First-principles data

galaxite (MnAl2O4) was studied in r2SCAN, where its modulus of elasticity in shear (isotropic) equals 82.7 GPa, its Young's modulus of a randomly oriented polycrystal equals 218 GPa, its aggregate Poisson's ratio equals 0.318, its C11 equals 277 GPa, its C12 equals 162 GPa and its C13 equals 162 GPa. When it is measured, the shear modulus is 88.7 GPa (single crystal, Brillouin scattering), the C11 is 271.3 GPa (single crystal, Brillouin scattering) and the C12 is 164.8 GPa (single crystal, Brillouin scattering).
LiMnPO4 (Pnma) was studied in r2SCAN+D4, where its unit-cell parameter a equals 10.367 Å, its b equals 6.077 Å and its unit cell dimension c equals 4.702 Å. Experiment gives it a = 10.46, b = 6.1, c = 4.744 Å (diffraction, on the paper's own axes).
ottemannite Sn2S3 was studied in OFR2, where its formation energy per atom equals -0.47 eV atom⁻¹. Experimentally, Sn2S3 (Pnma) has a formation enthalpy of -263.6 kJ/mol (orthorhombic, 298 K).
schafarzikite (FeSb2O4) was studied in optB88-vdW, where its formation energy per atom equals -1.35 eV atom⁻¹.
Na (Im-3m) was studied in AM05, where its unit-cell parameter a equals 4.211 Å. Measurements on it find a = 4.29 Å (bcc, 298 K).
CsCeCdSe3 (#63) was studied in PBEsol, where its m_spin(Ce) equals 0.96 Bohr magnetons.
Within CAM-B3LYP, CsNbB2O6 (#31) (at the r2SCAN geometry) is found to have a calculated direct band gap of 8.30 eV.
Within LDA, hexagonal Na3Sb is found to have a unit-cell parameter a of 5.213 Å and a unit cell dimension c of 9.261 Å. Measurements on it find a = 5.366, c = 9.515 Å (hexagonal).
Within PBE0, ZnS2 (Pa-3) is found to have an atomic volume of 17.6 Å^3/atom.
Tl4PbTe3 (#140) was studied in AM05, where its atomic volume equals 31.8 Å^3/atom. When it is measured, the volume is 31.96 Å³/atom (diffraction).
Within r2SCAN, B1 NaCl is found to have a static relative permittivity of 5.5. When it is measured, the static permittivity is 5.9 (rocksalt, at 1 kHz).
CsCl-type LuPd (Pm-3m) was studied in SCAN, where its atomic volume equals 19.5 Å^3/atom. Measurements on it find a volume of 20.04 Å³/atom (diffraction).
C40 VSi2 (P6422) was studied in LAK, where its longitudinal acoustic velocity (v_L) equals 9.33 km/s, its S-wave velocity V_S equals 5.92 km/s and its Debye temperature equals 832 K. Measurements on VSi2 (P6422) find a longitudinal speed of sound of 8.757 km/s (ultrasonic), a transverse speed of sound of 5.535 km/s (ultrasonic) and a Debye temperature of 660 K (calorimetric, low-temperature specific heat).
Within HSE06+D3, alpha-GaN (remark: the highest polar mode's) is found to have a TO phonon frequency at Γ of 577 cm⁻¹. In experiments on GaN (P63mc), the zone-centre TO phonon is 69.4 meV, or 560 cm⁻¹ (wurtzite).
Mn5Si3-type Zr5Si3 (P63/mcm) was studied in MACE-MPA-0 (a learned potential that was trained on PBE), at its own relaxed structure and not DFT's, where its atomic volume equals 19.1 Å^3/atom. Experiment gives it a volume of 18.71 Å³/atom (diffraction).
cryolite (Na3AlF6) was studied in LAK, where its unit-cell parameter a equals 5.313 Å, its b equals 5.547 Å, its unit cell dimension c equals 9.264 Å and its β equals 124.43 deg. In experiments on it, a = 5.414 Å (monoclinic alpha phase, 295 K, P21/n setting, diffraction, on the paper's own axes).
Pd2In3 (#164) was studied in optB86b-vdW, where its formation energy per atom equals -0.46 eV atom⁻¹. When it is measured, the formation enthalpy is -285 kJ/mol, or -0.5908 eV/atom (300 K, high-temperature direct drop calorimetry).
Within revPBE+D3, La2O2Te (#139) is found to have an atomic volume of 21.7 Å^3/atom. Experiment gives it a volume of 22.13 Å³/atom (diffraction).
NaMnF3 (Pnma) was studied in rev-vdW-DF2, where its m_spin(Mn) equals 4.13 Bohr magnetons.
wolframite NiWO4 was studied in AM05, where its unit-cell parameter a equals 4.534 Å, its b equals 5.619 Å, its unit cell dimension c equals 4.893 Å and its β equals 90.00 deg. As measured, it has a = 4.6, b = 5.666, c = 4.912 Å (powder X-ray diffraction, on the paper's own axes).
Within vdW-DF-cx, CsCl-type TmAu is found to have a unit-cell parameter a of 3.501 Å. In the lab, TmAu (Pm-3m) shows a = 3.516 Å (CsCl type, 298 K).
hexagonal Fe2P was studied in HSE06, where its m_spin(Fe) equals 3.07 Bohr magnetons. As measured, it has an ordered moment of 1.7 μB (single crystal, for Fe, 77 K, polarized neutron diffraction at liquid-nitrogen temperature).
Within revPBE, LuRh2 Laves phase is found to have a formation energy per atom of -0.73 eV atom⁻¹.
orthopyroxene MnGeO3 was studied in PBE, where its formation energy per atom equals -1.52 eV atom⁻¹.